DFT results

Formula	Symmetry	Case	Theory	Remark	Result	experimental value
CaMnSiO5	C2/c	(100) surface	r2SCAN+U	-	E<sub>surf</sub> 0.9 J/m²	-
monoclinic Mg<sub>3</sub>VN<sub>2</sub>Se<sub>2</sub>	Pc	-	r2SCAN+rVV10	-	E<sub>form</sub> -1.3 eV/atom	-
RuO2	Pa-3	(111) surface	r2SCAN	-	work function 5.7 eV	RuO2 (tetragonal, P42/mnm): work function 5.2 eV
rhombohedral CuVO<sub>3</sub>	R3c	(10-11) surface	r2SCAN	may be polar	E<sub>surf</sub> 0.7 J/m²	-
monoclinic B<sub>2</sub>SF<sub>4</sub>	C2	-	diffusion Monte Carlo on cohesion (with LDA's fixed nodes)	-	diffusion Monte Carlo cohesive energy 5.05 eV/atom	-
tetragonal Ti<sub>4</sub>Cr<sub>2</sub>AlSn	P-4m2	-	r2SCAN	-	theoretical band gap 0.0 eV	-
Hf2ZrTaGaSi	C2	-	r2SCAN	-	net magnetization 0.0 μB/atom	-
cubic Ti<sub>3</sub>Mn<sub>3</sub>O	Fd-3m	double counting: fixed, bands: pbesol, kelvin: 600	PBEsol+DMFT at 600 K with a fixed double counting	-	magnetic-ion character at the poorer band edge in DMFT, set to 0 if gapless or if a wide band determines the gap 0.00 %	-
tetragonal V<sub>5</sub>Ge<sub>3</sub>	P4/mmm	-	r2SCAN	the magnetic order is undecided	largest atomic magnetic moment 1.39 μ_B; magnetization 0.07 T; absolute spin polarisation at the Fermi level 27 %; energy of the lowest non-ferromagnetic order relative to the ferromagnetic state -23 meV per magnetic atom	-
Fe7Co3Al10	P4/mmm	-	r2SCAN	-	D<sub>calc</sub> 5.70 g/cm^3; formation energy ΔE<sub>cp</sub> relative to the most competing phases 14 meV atom⁻¹; cohesion energy 4.46 eV/atom; Fermi-level density of states 0.22 per eV per atom	-
triclinic Ti<sub>3</sub>SiO<sub>6</sub>	P-1	-	r2SCAN+U	-	E<sub>form</sub> -3.0 eV/atom	-
tetragonal Eu<sub>3</sub>Dy<sub>2</sub>Si<sub>3</sub>	I422	-	r2SCAN	4f moments left out	largest atomic magnetic moment 6.86 μ_B; magnetization 0.39 T; absolute spin polarisation at the Fermi level 15 %; energy of the lowest non-ferromagnetic order relative to the ferromagnetic state -5 meV per magnetic atom	-
rhombohedral CoGa<sub>2</sub>VTe<sub>6</sub>	R-3m	-	r2SCAN+rVV10	-	net magnetization 0.0 μB/atom	-
hexagonal Nb<sub>7</sub>Ge<sub>3</sub>	P6<sub>3</sub>/mmc	-	r2SCAN	-	net magnetization 0.0 μB/atom	-
tetragonal Ta<sub>2</sub>FeB<sub>2</sub>	P4/mbm	-	r2SCAN	-	E<sub>form</sub> -0.7 eV/atom	-
hexagonal CoGa<sub>2</sub>Al<sub>6</sub>	P-62m	-	r2SCAN	-	E<sub>form</sub> -0.1 eV/atom	-
orthorhombic HBO<sub>2</sub> (metaboric acid)	Pca2<sub>1</sub>	-	r2SCAN+rVV10	-	mean atomic volume 7 Å3/atom	HBO2 (P21/c): volume 8.87 Å³/atom (diffraction)
Ag2ZnSb	C2/m	-	r2SCAN+rVV10	-	D<sub>calc</sub> 8.75 g/cm^3; formation energy ΔE<sub>cp</sub> relative to the most competing phases 35 meV atom⁻¹; cohesion energy 2.71 eV/atom; Fermi-level density of states 0.30 per eV per atom	-
monoclinic KFe<sub>5</sub>Ti<sub>5</sub>F<sub>36</sub>	P2/m	-	r2SCAN+U	-	mean atomic volume 15 Å3/atom	-
tetragonal Cd<sub>2</sub>Al<sub>4</sub>SnGeAs<sub>8</sub>	P-42m	-	r2SCAN+rVV10	-	mean atomic volume 24 Å3/atom	-
rhombohedral Rh(NO<sub>2</sub>)<sub>3</sub>	R-3	-	r2SCANh	-	net magnetization 0.0 μB/atom	-
monoclinic LuNiO<sub>2</sub>	C2/m	double counting: following, bands: pbesol, kelvin: 600	PBEsol+DMFT at 600 K	-	fraction of states at the poorer edge of the gap from a single magnetic species in dynamical mean-field theory 78 %	-
tetragonal ZrSn<sub>2</sub>O<sub>4</sub>	I4/mmm	-	AFQMC on cohesion (against r2SCAN+rVV10)	-	AFQMC correction to E<sub>coh</sub> -0.13 eV/atom	-
wurtzite-derived Mg<sub>2</sub>SbN<sub>3</sub>	Cmc2<sub>1</sub>	-	derived from diffusion Monte Carlo on cohesion (with LDA's fixed nodes) and from the RPA on formation and cohesion (on r2SCAN's orbitals)	-	RPA underbinding in the cohesive energy 0.17 eV/atom	-